- hexagonal Cu4NiLa (P-6m2): r²SCAN absorption cross section per particle volume (C_abs/V) for a small sphere immersed in water, 400 to 700 nm 21 μm²/μm³, absorption cross section per particle volume (C_abs/V) for a small sphere immersed in water, 700 to 1350 nm 4.8 μm²/μm³
- sphene (calcium titanium silicate) (C2/c): r²SCAN C46 25.4 GPa
- tetragonal RhNi4Sc5 (P4/mmm): r²SCAN bandwidth of hyperbolic dispersion 0.00 eV, interband ε_2 averaged over 800–2500 nm 21
- monoclinic InAu4Ag (C2/m): r²SCAN C46 -7.6 GPa
- orthorhombic lanthanum cuprate (La2CuO4) (Cmce): r²SCAN+U volume per atom 13.7 Å3/atom; vs observed: volume 13.58 Å³/atom (diffraction)
- SrMg8Pd4 (I4/mmm): r²SCAN unscreened intraband plasma energy 5.16 eV, unscreened plasma energy (minimum over polarisation directions) 4.04 eV, lowest plasmon energy ħω_pl 8.72 eV, plasmonic figure of merit −ε′/ε″ at 633 nm 1.3, solar absorptance of an opaque sample 24 %, T_vis of a 10 nm film 40 %
- TaRhCuGa (F-43m): r²SCAN shifted to the HSE06 gap linear absorption coefficient (direct transitions, 589 nm) 85 per μm, ideal PCE at 0.5 μm absorber thickness (direct transitions only) 3.9 %
- tetragonal Ru2ScSi2 (I4/mmm): r²SCAN volume per atom 15.7 Å3/atom
- tetragonal Zn2Pd2Ba (I4/mmm): r²SCAN K_0 69 GPa
- CaGe(SO4)3 (R3c): HSE06 calculated band gap E_g 4.70 eV
- orthorhombic AlAuAg4 (Cmmm): r²SCAN density of states at the Fermi energy 0.27 per eV per atom
- tetragonal CuPdBaSb2 (P4/nmm): r²SCAN reflectance trough wavelength 550 nm, dip reflectivity R_dip 31 %
- orthorhombic Ga2Sr3Si2 (Immm): r²SCAN main component V_zz of the EFG tensor at Ga 2.73 ×10²¹ V/m², gallium electric field gradient (EFG) asymmetry parameter 0.89, abs(C_Q) for Ga 11.3 MHz, frequency of the uppermost Ga NQR line 6.35 MHz, main component V_zz of the EFG tensor at Si -1.60 ×10²¹ V/m², silicon electric field gradient (EFG) asymmetry parameter 0.91
- tetragonal Rh3Mn2Ti (P4/mmm): r²SCAN net spin moment 0.00 μB/atom
- tetragonal AuTa2 (I4/mmm): r²SCAN colour parameter L* 79, a* value 2, b* value -2, chroma (C*_ab) 3
- Y2Pd3ZnAl4 (P-4m2): r²SCAN K_0 108 GPa